DFT results

## W2TiMoTe8 in P-6m2, neutral Te interstitial, 36-atom cell
rVV10 results
remark: doubtful: the cells may differ in a second way, such as a distortion that only some of them made, so their differences needn't come from the stated change
density of states within about 0.4 eV of the Fermi level: 0.289 states/eV per atom

## DyCuSn in P6_3mc, no. 186
PET-OMat-S (machine-learned potential) results
volume: 21.6 Å³/atom

## (11-20)-oriented Mg2B surface in P-3m1, no. 164, thickness t = 9.4 Å
DFT (r2SCAN) results
surface energy: 1.25 J/m2

## PtTeSe4 in P-1, no. 2, 2D sheet, 2-layer
rVV10 results
remark: doubtful
hole mass (harmonic mean over directions): 0.567 m_e

## Na2TlAs in P2_1/m, no. 11, neutral H_i defect, cell size N_atoms = 32
hybrid DFT (HSE06) results
calculated widest gap near the Fermi level: 0.581 eV
calculated gap between filled and empty levels: 0.000 eV

## MgSc4AgZn2 in R-3m, no. 166
DFT (r2SCAN) results
density of states within about 0.4 eV of the Fermi level: 0.776 states/eV per atom

## (010)-oriented Y5ZrN6 surface in C2/m, no. 12, thickness t = 10.2 Å
DFT (r2SCAN) results
density of states within about 0.2 eV of the Fermi level: 0.252 states/eV per atom

## (110)-oriented Ge3C2 surface in Imm2, no. 44, thickness t = 11.4 Å
DFT (PBEsol) results
remark: doubtful: the gap is so narrow that the bands may be crossed or inverted
calculated smallest direct gap: 0.251 eV

## Nb4AsP3 in Cm
OFR2 results
density of states within about 0.4 eV of the Fermi level: 0.281 states/eV per atom

## LaRuIrAs2 in I-4m2
DFT (r2SCAN) results
volume: 19.5 Å³/atom

## LaFeSi2 in Cmcm, no. 63
optB88-vdW results
density of states within about 0.2 eV of the Fermi level: 0.547 states/eV per atom

## NbNiSn in P6_3/mmc, no. 194, Zn_Sn defect, site fraction 1/12
PET-OMat-S (machine-learned potential) results
substitution energy: 0.06 eV

## hexagonal Fe3Ge
BEEF-vdW results
density of states within about 0.4 eV of the Fermi level: 0.745 states/eV per atom
spin polarisation near the Fermi level: -26.57 %
largest spin moment on one atom: 2.146 μB
measured: ordered moment = 2 μB (hexagonal kagome, Mn3Sn type, for Fe)

## Mo2S2SeTe, As substituting for S (site 2 of 2) in a sheet, 12.5% As
hybrid DFT (HSE06) results
remark: doubtful
electron affinity: 4.84 eV

## TiAg2Al9 in P4/mmm, neutral Ag vacancy, 48-atom cell
DFT (r2SCAN) results
mean outward shift of the defect site's first shell of neighbours: -0.053 Å
largest shift of a host atom: 0.218 Å

## PtTe in P42/mmc, (101) surface, 6.8 Å film
mBEEF results
density of states within about 0.2 eV of the Fermi level: 0.572 states/eV per atom

## AgCuAl2Se4 in Amm2, no. 38
DFT (r2SCAN) results
lattice constant a: 3.933 Å
lattice constant b: 7.928 Å
lattice constant c: 11.84 Å
density: 4.869 g/cm³
mean distance to the nearest neighbour: 2.432 Å
mean distance from Al to its 4 nearest neighbours: 2.421 Å

## LaYAgCu, (110) surface slab, approximately 8 Å thick, with Cd on the outermost Ag sites
HSE12s results
work function: 3.31 eV

## Ti4AgZn, (110) film, about 8 Å thick, with Au for the outermost Ag
DFT (PBEsol) results
density of states within about 0.2 eV of the Fermi level: 0.979 states/eV per atom
spin polarisation near the Fermi level: 11.34 %
largest spin moment on one atom: 0.842 μB

## (010)-oriented Nb3WMo2 surface in Cm, no. 8, thickness t = 4.8 Å
hybrid DFT (HSE06) results
work function: 3.66 eV

## SrRhNiGa2 in I-4m2, no. 119
hybrid DFT (HSE06) results
density of states within about 0.2 eV of the Fermi level: 0.289 states/eV per atom

## (100)-oriented SrMg2PtGe surface in I4mm, no. 107, thickness t = 6.6 Å
DFT (PBEsol) results
surface energy: 1.07 J/m2

## chalcopyrite MgSiAs2 in I-42d, no. 122, Cl_As defect, 3.12% Cl doping
vdW-DF-C09 results
remark: doubtful: the cell's symmetry or starting geometry may have kept it from a lower structure
net spin moment of the cell: 2 μB
largest spin moment on one atom: 0.435 μB

## chalcopyrite ZnSnAs2 in I-42d, no. 122, Pt_Sn defect, site fraction 1/8
hybrid DFT (HSE06) results
calculated gap between filled and empty levels: 0.000 eV

## In2TeSe in R-3m, P substituting for Se, 1 in 7
DFT (r2SCAN) results
substitution energy: 0.65 eV

## (10-10)-oriented Pt3Pd2Cu surface in P-3m1, no. 164, thickness t = 9.4 Å
DFT (PBEsol) results
surface energy: 2.09 J/m2

## (110)-oriented V2Mo surface in I4/mmm, no. 139, thickness t = 12.8 Å
hybrid DFT (HSE06) results
calculated band gap: 0.00 eV

## SrAcO2I in I4mm
hybrid DFT (HSE06) results
lattice constant a: 4.302 Å
lattice constant c: 14.05 Å

## UPS in P4/nmm, N substituting for S, 1 in 8
DFT (PBEsol) results
lattice constant a: 3.684 Å
lattice constant c: 7.645 Å
mean distance from the doped site to its 5 nearest neighbours: 2.519 Å
change in volume per atom: -2.938 %

## (001)-oriented TaRh2 surface in Cmcm, no. 63, thickness t = 9.7 Å
MGGAC results
density of states within about 0.2 eV of the Fermi level: 0.654 states/eV per atom

## ordered CuIn0.5Al0.5Te2 in I-4, no. 82
r²SCAN+D4 results
volume: 28.5 Å³/atom

## LaPTe in Pnma, no. 62
SevenNet-l3i5 (machine-learned potential) results
bulk modulus: 54 GPa